CaSnO3 (space group Pnma) by GGA-PBE -> bulk modulus 143 GPa [observed: bulk modulus = 163 GPa (high-pressure diffraction)]
InCr3S6 (space group R3) by r²SCAN -> V/N 18.3 Å3/atom